First-principles data

alpha-Li$_{2}$O by HSE06@PBE -> theoretical band gap 6.61 eV; vs measured: band gap 8.0 eV